DFT (r2SCAN) predicts that BeAl2SiO6 (Pmna) has a compression modulus of 220 GPa.

DFT (r2SCAN) gives HfTiW₄ (F4̄3m, cubic) a compression modulus of 229 GPa.

r2SCAN+rVV10 gives Mg₂PdO₄ (P4₁22, tetragonal) a compression modulus of 162 GPa.

DFT (r2SCAN) gives copper(II) telluride (P3m1, trigonal) a compression modulus of 46 GPa.

DFT (r2SCAN) gives B₆AsP₅ (P31m, trigonal) a compression modulus of 165 GPa.

r2SCAN+rVV10 gives Cd₂BeTe₃ (Cmc2₁, orthorhombic) a compression modulus of 48 GPa.

DFT (r2SCAN) predicts that Rb₂PbTi₂O₆ (I4/mmm, tetragonal) has a compression modulus of 79 GPa.

r2SCAN+rVV10 gives GdW₃(N₃)₂₄ (P3, trigonal) a compression modulus of 11 GPa.

DFT (r2SCAN) predicts that CaMgMo₆Se₈ (P1̄, triclinic) has a compression modulus of 54 GPa.

r2SCAN+rVV10 predicts that CsZrTe₂ (R3̄m, rhombohedral) has a compression modulus of 33 GPa.

DFT (r2SCAN) predicts that potassium dimolybdate (P1̄, triclinic) has a compression modulus of 33 GPa.

DFT (r2SCAN) gives GaB₂₆As₂₇ (I4̄m2, tetragonal) a compression modulus of 137 GPa.

DFT (r2SCAN) predicts that Zr₆RuTe₂ (P6̄2m, hexagonal) has a compression modulus of 122 GPa.

DFT (r2SCAN) gives BaNi₇Sn₁₂ (Im3̄, cubic) a compression modulus of 79 GPa.

DFT-PBEsol gives LaNiGa (P4/nmm, tetragonal) a compression modulus of 63 GPa.

DFT (r2SCAN) predicts that Cs2Zn2BeTe4 (Ibam) has a compression modulus of 23 GPa.

DFT (r2SCAN) predicts that HfGeSi (Cmcm) has a compression modulus of 127 GPa.

DFT (r2SCAN) gives CsY₆Si₈ (Immm, orthorhombic) a compression modulus of 57 GPa.

DFT (r2SCAN) predicts that Cu13Be3Ge2 (P-6m2) has a compression modulus of 153 GPa.

DFT (r2SCAN) predicts that Si₃₉BC₃₉As (P1, triclinic) has a compression modulus of 224 GPa.

DFT (r2SCAN) gives aluminium fluoride (R3̄, rhombohedral) a compression modulus of 35 GPa. As measured, AlF3 (R-3c) has a bulk modulus of 53.06 GPa (powder, 295 K, diamond-anvil X-ray diffraction).

DFT (LDA) gives Pd₃Pt₃SiBi₂ (P6̄2m, hexagonal) a compression modulus of 146 GPa.

r2SCAN+rVV10 gives CsPd5SnTe2 (P4/mmm) a compression modulus of 49 GPa.

r2SCAN+rVV10 predicts that cadmium tin arsenide (Pbam, orthorhombic) has a compression modulus of 33 GPa.

DFT (r2SCAN) predicts that Gd₅Sc₃O₁₂ (R3̄, rhombohedral) has a compression modulus of 154 GPa.

r2SCAN+rVV10 predicts that CsSc17Hf5Se24S12 (P2/m) has a compression modulus of 27 GPa.

DFT (LDA) gives Ni5AlP (P4/mmm) a compression modulus of 227 GPa.

DFT (r2SCAN) gives CaCoSi₂ (P2₁/m, monoclinic) a compression modulus of 111 GPa.

r2SCAN+U predicts that LiSm₂FeO₆ (P2₁/c, monoclinic) has a compression modulus of 124 GPa.

DFT-PBEsol predicts that BaThZr5Pb (Cmcm) has a compression modulus of 49 GPa.

DFT (r2SCAN) gives Mn₂Co₈Pt₁₀B (R3̄m, rhombohedral) a compression modulus of 210 GPa.

DFT (r2SCAN) predicts that CeSmN₂ (R3̄m, rhombohedral) has a compression modulus of 138 GPa.